Calculated properties

crystal; symmetry; functional; remark; result; lab value
orthorhombic C₃H₅N₃O₂; Pna2₁, no. 33; r2SCAN+rVV10; -; V/N 8.9 Å^3/atom; volume = 9.62 Å³/atom (296 K, diffraction)
tetragonal Ir₃InGa₂ intermetallic; P4/mmm, no. 123; r2SCAN meta-GGA; -; "Ga 4s electron count per atom (filled states) 1.0; EF-referenced center of mass of the occupied Ga 4s partial DOS -8.38 eV; Ga 4p electron count per atom (filled states) 2.2; EF-referenced center of mass of the occupied Ga 4p partial DOS -5.15 eV"; -
cubic Ti₃Ag intermetallic; Pm3̄n, no. 223; r2SCAN meta-GGA; -; V/N 16.9 Å^3/atom; Ti3Ag (P4/mmm): volume = 17.31 Å³/atom (diffraction)
tetragonal ordered YIn₀.₇₅Ga₀.₂₅; P4/mmm, no. 123; r2SCAN meta-GGA; -; bulk modulus B 63 GPa; -
cubic ScZrW₄ intermetallic; F4̄3m, no. 216; r2SCAN meta-GGA; metallic, and in good metals electrons carry most of the heat; "Wiedemann–Franz estimate of κe at T = 300 K 37 W/m-K; K/G 2.55; longitudinal wave velocity 4.91 km/s; shear wave velocity 2.49 km/s; Debye sound velocity vD 2.79 km/s; Debye characteristic temperature 315 K; κph,min 0.79 W/m-K"; -
triclinic V(SO₄)₂; P1, no. 1; r2SCAN+U; -; volume magnetization μ0M 0.083 T; -
orthorhombic La₂YMg₃Ir₂Pt; Amm2, no. 38; r2SCAN meta-GGA; -; bulk modulus B 86 GPa; -
trigonal Sc₃Co₈Sn intermetallic; P3m1, no. 156; r2SCAN meta-GGA; -; on-site magnetic moment m_Sn 0.05 μB; -
hexagonal LaRh₂Ga₉ intermetallic; P6/mmm, no. 191; r2SCAN meta-GGA; -; DOS at the Fermi level 0.41 per eV per atom; -
tetragonal AgInSiS₄; I4̄, no. 82; r2SCAN shifted to the HSE06 gap; -; "n(0) 2.31; ε∞ 5.33; refractive index at a wavelength of 589 nm 2.44; optical anisotropy Δn in the long-wavelength limit 0.050; optical birefringence at 589 nm 0.050; Abbe number (νd) 13"; -
wurtzite InN; P63mc; HSE06 with spin–orbit coupling; -; "conduction-band effective mass along the lightest axis 0.071 mₑ; electron effective mass along the heaviest direction 0.076 mₑ; electron density-of-states effective mass 0.068 mₑ; effective density of states at the conduction band edge at 300 K 4.5e+17 per cm³; effective mass of holes 1.5 mₑ; minimum hole effective mass over all directions 1.5 mₑ"; electron mass = 0.07 m_e (wurtzite)
ScHfZr4Si4; P4/m; r2SCAN meta-GGA; -; "magnitude of CQ(Hf) 395 MHz; position of the highest-frequency peak in the hafnium NQR spectrum 84.6 MHz; principal component of the electric field gradient at the zirconium site 2.77 ×10²¹ V/m²; Zr-site field-gradient asymmetry parameter 0.17; magnitude of CQ(Zr) 11.8 MHz; position of the highest-frequency peak in the zirconium NQR spectrum 3.52 MHz"; -
Fr3Rb2Br5; C2/m; r2SCAN+rVV10; -; CBM effective mass 0.36 mₑ; -
orthorhombic Cs₂PbCl₃F; Immm, no. 71; r2SCAN+rVV10; -; "computed smallest direct band-gap energy Eg,dir 3.20 eV; computed band gap with SOC 2.35 eV"; -
hexagonal neptunium fluoride NpF₃; P6₃/mmc, no. 194; r2SCAN meta-GGA; -; V/N 13.4 Å^3/atom; -
orthorhombic Fe₄Ni intermetallic; Fmmm, no. 69; r2SCAN meta-GGA; -; "CIE L* 79; CIE a* 0.00; yellowness (b*) 2; C* 2"; -